Calculated properties

DFT (r2SCAN) predicts that 4H-elemental silver ([0001] axis strained uniaxially by -2%) (remark: doubtful: the k-mesh, or the interpolation on it, may be too coarse) has an energy relative to the unstrained cell of 2.847 meV/atom and a uniaxial stress, positive in tension of -2.383 GPa.
DFT (PBEsol) gives YCu2Sn2 (space group P4/nmm) (+1% biaxial strain in the (001) plane) a volume of 19.9 Å³/atom.
DFT (PBEsol) gives Co3Ni3Cu (space group Cm, no. 8) a volume of 10.5 Å³/atom.
evGW0@r2SCAN predicts that Rb5AuO2Se (space group P4/mmm, no. 123) has a theoretical band gap of 2.67 eV.
DFT (r2SCAN) gives Ga4In3P5As2 (space group R3m, no. 160) ((0001) biaxial strain, ε = +1.5%) an energy relative to the unstrained cell of 5.178 meV/atom and a mean in-plane stress, positive in tension of 2.321 GPa.
DFT (r2SCAN) predicts that Co2Cu3In5 (space group P3m1) (at 12 GPa) has a volume of 15.8 Å³/atom.
PET-OMat-S (machine-learned potential) predicts that IrCo (space group Pm-3m, no. 221) (remark: not the ground state) has a volume of 12.8 Å³/atom.
DFT (PBEsol) predicts that K2TeCl4I2 (space group I4/m) has a hole mass (harmonic mean over directions) of 1.407 m_e, a shear modulus (Hill average) of 4.45 GPa, a Young's modulus (Hill average) of 11.51 GPa, an elastic constant C11 of 13.69 GPa and an elastic constant C12 of 3.71 GPa.
SOGGA11 gives Cu2Al (space group I4/mmm, no. 139) (cell parameters taken from Ni2Al) a density of states within about 0.2 eV of the Fermi level of 0.241 states/eV per atom, a mean Fermi velocity of 11.06 10⁵ m/s, an elastic constant C11 of 215.3 GPa, an elastic constant C12 of 154.9 GPa, an elastic constant C13 of 174.9 GPa and an elastic constant C33 of 157.4 GPa.
MACE-MPA-0 (machine-learned potential) predicts that GaAlO3 (space group Pnma, no. 62) has a volume of 9.1 Å³/atom.
DFT (PBEsol) predicts that Pd2As (space group Cmc21) (-3.6% biaxial strain in the (001) plane) has a density of states within about 0.4 eV of the Fermi level of 0.368 states/eV per atom, an energy relative to the unstrained cell of 22.17 meV/atom and a mean in-plane stress, positive in tension of -6.540 GPa.
DFT (r2SCAN) predicts that Ir2Ni2Cu2AlGa5 (space group I4mm, no. 107) (at a pressure of 4 GPa) has a volume of 12.7 Å³/atom.
DFT (r2SCAN) gives NiAuIn (space group Imma, no. 74) (under uniaxial strain of +1.6% in the [010] direction, other dimensions fixed) a density of states within about 0.2 eV of the Fermi level of 0.421 states/eV per atom, an energy relative to the unstrained cell of 1.687 meV/atom and a uniaxial stress, positive in tension of 2.069 GPa.
GLLB-SC gives sphalerite zinc telluride an electron effective mass of 0.09 m_e. Experimentally, ZnTe (F-43m) has an electron mass of 0.12 m_e (cubic (Td), single crystal).
hybrid DFT (HSE06) predicts that La5Y3Sb8 (space group R-3m) has a formation energy of -1.47 eV/atom.
PET-OMat-S (machine-learned potential) predicts that MgCd3SeTe3 (space group P3m1, no. 156) (remark: without LO-TO splitting) has a highest zone-center phonon of 252 cm-1.
DFT (r2SCAN) gives MgBeMn2Te4 (space group Cm, no. 8) ([010] axis strained uniaxially by +1.5%) a largest spin moment on one atom of 4.358 μB.
MS-B86bl gives NbV8Mo (space group C2/m, no. 12) a density of states within about 0.2 eV of the Fermi level of 1.409 states/eV per atom.
DFT (PBEsol) gives MgFeRh4Al2 (space group P4/mmm, no. 123) a transverse speed of sound in a polycrystal of 3.528 km/s and an elastic Debye temperature of 492.6 K.
SevenNet-0 (machine-learned potential) gives ST12 silicon an elastic constant C44 of 19.00 GPa, a Poisson's ratio (Hill average) of 0.325, a Vickers hardness (empirical estimate) of 2.780 GPa, a longitudinal speed of sound in a polycrystal of 5.309 km/s, a transverse speed of sound in a polycrystal of 2.702 km/s and an elastic Debye temperature of 340.9 K. In the lab, Si (Fd-3m) shows a Vickers hardness of 12 GPa, a longitudinal speed of sound of 9 km/s (293 K) and a transverse speed of sound of 5420 m/s (average value). In the lab, Si (cubic, Fd-3m) shows a Poisson's ratio of 0.28. In the lab, Si (diamond, Fd-3m) shows a Debye temperature of 647 K (0 K).
DFT (PBEsol) predicts that Co5Pt4 (space group I4/mmm, no. 139) has a reflectance at 589 nm of 71.68 %, a refractive index at 589 nm of 2.549, a refractive index at 193 nm of 1.313 and an extinction coefficient at 193 nm of 1.599.
rev-vdW-DF2 gives Pb3Cd2S5 (space group R3m, no. 160) a volume of 26.7 Å³/atom.
DFT (LDA) predicts that CoPt (space group P-3m1, no. 164) has a density of states within about 0.2 eV of the Fermi level of 0.735 states/eV per atom, a mean Fermi velocity of 4.788 10⁵ m/s, a spin polarisation near the Fermi level of -42.35 %, a largest spin moment on one atom of 1.823 μB and an orbital moment of the most magnetic element of 0.098 μB. As measured, CoPt (P4/mmm) has an ordered moment of 1.7 μB (for Co, on a powder).
rVV10 gives C14H20MnN2O10 (space group P-1, no. 2) a formation energy of -0.61 eV/atom.